First-principles data

compound; space group; method; result; experiment
thallium silver telluride (TlAgTe2); I-4m2; r2SCAN+D3; cell volume per atom 29.1 Å³/atom; volume = 29.23 Å³/atom (diffraction)
1T-vanadium(IV) selenide; -; r2SCANh; "length of lattice vector a 3.443 angstrom; c lattice constant 6.430 angstrom"; a = 3.348, c = 6.122 Å (CdI2 type)
corundum-type dirhodium trioxide; -; rev-vdW-DF2; "length of lattice vector a 5.159 angstrom; c lattice constant 13.880 angstrom"; a = 5.108, c = 13.87 Å (corundum, low-temperature modification)
orthorhombic perovskite neodymium scandium oxide; -; DFT-PBE; "length of lattice vector a 5.834 angstrom; b 8.081 angstrom; c lattice constant 5.606 angstrom"; a = 5.776, b = 8.003, c = 5.576 Å (orthorhombic perovskite, Pnma setting, powder X-ray diffraction, on the paper's own axes)